| formula | symmetry | theory | computed lowest direct energy gap with spin–orbit effects [eV] | experiment |
|---|---|---|---|---|
| PbPa$_2$O$_6$ | P$\bar{3}$m1 | r2SCAN | 2.39 | - |
| In$_2$Te$_3$ | Cc | r²SCAN+rVV10 | 0.72 | In2Te3 (F-43m): smallest direct gap = 1.14 eV (298 K) |
| Bi$_2$Se$_3$ | P$\bar{3}$m1 | r²SCAN+rVV10 | 0.11 | Bi2Se3 (tetradymite, R-3m): band gap = 0.27 eV (298 K) |
| HfSnO4 | Cmmm | r2SCAN | 3.06 | - |
| α-UO$_2$(OH)$_2$ | - | r²SCAN+rVV10 | 1.93 | - |
| LiSbF$_4$ | P2$_1$3 | r2SCAN | 5.79 | - |
| BiSiTe$_3$ | R$\bar{3}$ | r²SCAN+rVV10 | 0.29 | band gap = 0.25 eV (infrared absorption edge) |
| HgGa$_4$P$_4$Se | R3m | r2SCAN | 1.09 | - |
| Li$_4$PbO$_4$ | Cmcm | r2SCAN | 1.96 | - |
| CuAlTeS | I2$_1$2$_1$2$_1$ | r2SCAN | 1.11 | - |
| Y2HfO5 | Pnma | r2SCAN | 4.30 | - |
| Ba$_4$Hf$_3$S$_{10}$ | I4/mmm | r²SCAN+rVV10 | 1.21 | - |
| weberite-type La$_3$TaO$_7$ | Cmcm | r2SCAN | 4.22 | band gap = 4.6 eV (orthorhombic weberite) |
| Cd$_2$TeS | P$\bar{4}$m2 | r²SCAN+rVV10 | 0.71 | - |
| Al$_2$TeSe$_4$ | I4/m | r²SCAN+rVV10 | 1.93 | - |
| double perovskite LiSr$_2$ReO$_6$ | I4/m | r2SCAN | 2.33 | - |
| Cu$_2$HgSiSe$_2$S$_2$ | C2 | r2SCAN | 0.44 | - |
| IrAgRb2Cl6 | Fm-3m, no. 225 | r²SCAN+rVV10 | 0.91 | - |
| SrZnOTe | P63mc | r2SCAN | 2.22 | - |
| HgMoO$_4$ | C2/c | r2SCAN | 2.78 | - |
| YAgTe2 | P-421m | r²SCAN+rVV10 | 1.07 | - |
| Sr$_2$ZnSbAs | Cmc2$_1$ | r²SCAN+rVV10 | 1.03 | - |
| BaYAgTe$_2$Se | Cmcm | r²SCAN+rVV10 | 1.44 | - |